Simulation summary

Compound	Space group	Case	Method	Volume [Å³ per atom]	observed
cubic Na₂S	-	pressure: 6 GPa	DFT (PBEsol)	19.8	Na2S (Fm-3m) at ambient pressure: volume 23.39 Å³/atom (diffraction)
Li₃In₂	R-3m	-	PW91	19.3	volume 19.18 Å³/atom (diffraction)
SrSi	Cmcm	-	DFT (PBEsol)	26.8	volume 27.64 Å³/atom (diffraction)
half-Heusler TiPdGe	-	pressure: 5 GPa	PET-OMat-S+D3(BJ) (machine-learned potential)	16.5	TiPdGe (P-62m) at ambient pressure: volume 15.52 Å³/atom (293 K, diffraction)